First-principles data

When Nb₂S₅ (C2/m, monoclinic) is calculated with PBEsol, the formation energy from the elements is -0.64 eV/atom.
When CaPbHf2O6 (Pmm2) is calculated with PBE+U, the electron effective mass m* is 1.00 mₑ.
When GeO₆Si₂ (C222, orthorhombic) ((001) in-plane biaxial strain of -2.4%) is calculated with PBE, the theoretical band gap is 4.63 eV.
When Sr2ZrFeO6 (Fm-3m) is calculated with LAK, the net spin moment is 0.20 Bohr magnetons per atom.
We ran LDA on TaZn₃ (Pm3̄m, cubic) and found that its theoretical band gap is 0.00 eV.
We ran PBE+D3(BJ) on HfSnSe4 (P2/m) and found that its formation energy from the elements is -0.79 eV/atom.
We ran PBEsol on SiO₂ (silica) (Ima2, orthorhombic) ((001) in-plane biaxial strain of +1.6%) and found that its volume per atom is 18.9 Å3/atom. Measurements on unstrained SiO2 (P3221) find a volume of 13.03 Å³/atom (diffraction).
When ZnGeN₂ (zinc germanium nitride) (R3m, rhombohedral) (under 15 GPa pressure) is calculated with PBEsol (remark: without LO-TO splitting), the maximum zone-center phonon frequency (no LO-TO splitting) is 833 cm-1. Measurements on ZnGeN2 (Pna21) at ambient pressure find a highest zone-centre phonon of 785.9 cm⁻¹ (single crystal, polarized micro-Raman).
We ran LDA on InGa3O6 (R3) (-1.5% biaxial strain in the (0001) plane) and found that its electron effective mass m* is 0.23 mₑ.
We ran PBE on Mg2SnSiAs4 (C2) and found that its volume per atom is 26.2 Å3/atom.
We ran PET-OMat-S (machine-learned potential) on Cd₈SSe₄Te₃ (P3m1, trigonal) and found that its formation energy from the elements is -0.54 eV/atom.
We ran PET-MAD-S 1.6 (machine-learned potential) on CdK₂P₂Zn (P6̄m2, hexagonal) and found that its lowest zone-center optical phonon frequency (negative if imaginary) is 55.14 cm-1.